First-principles data

With PET-OMAD-S (machine-learned potential), we obtain for Pt₆SiGe₂ (space group P-6, hexagonal) (remark: doubtful: the cell and its end members may not have kept one structure) an alloy formation enthalpy from the P-62m parent compounds Pt₂Ge and Pt₂Si of 6.546 meV/atom.
With r2SCAN+rVV10, we obtain for NiAl₂ (space group P-3m1, trigonal) a DOS within ~0.4 eV of EF of 0.409 states/eV per atom.
Calculations on TiCrN₂ (space group P4/mmm, tetragonal) with PBEsol yield a mean atomic volume of 9 A^3/atom.
With rev-vdW-DF2, we obtain for WGeSi(110) (space group I4mm, tetragonal) (slab thickness = 11.5 Å) (remark: doubtful: it includes the strain energy of another functional's geometry) a surface energy per unit area of 2.2 J/m^2.
Calculations on the (100) surface of Ag2CuSn (space group Pmn21) (9.2 Å film) with PBEsol yield a mean nearest-neighbour (NN) spacing of 2.770 Å, a slab thickness between the outermost nuclei of 7.124 Å and a smallest interatomic separation of 2.668 Å.
With r2SCAN, we obtain for a neutral Ba vacancy in BaS2 (space group C2/c) (24-atom cell) a mean outward relaxation of the nearest neighbours around the defect of 0.037 Å and a max. displacement of host atoms of 0.144 Å.
Calculations on a sheet of GeS (space group R3m) (1 layer) with rev-vdW-DF2 (remark: doubtful) yield an ionization potential (IP) of 6.7 eV. In experiments on GeS (orthorhombic (GeS-type, Pnma)), the ionisation energy is 5.7 eV (photoemission).
Calculations on Mo₃ReS₄Te₄ (space group Pm, monoclinic) with PBE+D3(BJ) yield a heat of formation of -0.5 eV atom⁻¹.
Calculations on P substituting for Se (next to 2 Re and 1 W) in W3ReS6Se2 (space group Cm) (16.7% P) with PBE (remark: doubtful) yield a DOS within ~0.4 eV of EF of 0.205 states/eV per atom.
Calculations on a neutral tellurium monovacancy (V_Te) in KLiTe (space group P4/nmm, tetragonal) (biaxial ε∥ = -1% on (001), 24 atoms/cell) with PBE0@PBE yield a calculated widest band gap in the vicinity of the Fermi level of 1.679 eV and a calculated electronic gap between occupied and empty levels of 1.648 eV.
With rev-vdW-DF2, we obtain for a neutral Cu vacancy (site 2 of 3) in PtCu3Al6 (space group P3m1) (30-atom cell) a DOS within ~0.4 eV of EF of 0.246 states/eV per atom.
With rev-vdW-DF2, we obtain for a sheet of BAs (space group P63/mmc) (4 layers) (remark: doubtful: the gap is so narrow that the bands may be crossed or inverted) a calculated Eg^dir of 0.043 eV. When bulk BAs (zinc blende, F-43m) is measured, the smallest direct gap is 4.12 eV (300 K, spectroscopic ellipsometry).
With PBEsol, we obtain for CoPt3Ni2 (space group P4/mmm) a magnetic moment per atom of 0.7 Bohr magnetons per atom.
With PET-OMAD-S (machine-learned potential), we obtain for rock-salt PbS(110) (slab thickness = 10.4 Å) a surface energy per unit area of 0.6 J/m^2.
With r2SCAN, we obtain for fluorine on the oxygen site (F_O) in rhombohedral BaTiO₃ (substitution level 1/21) an energy of substitution of -0.6 eV.
With LDA, we obtain for the (111) surface of NiSi2 (space group Fm-3m) (15.6 Å film) a DOS within ~0.2 eV of EF of 0.328 states/eV per atom.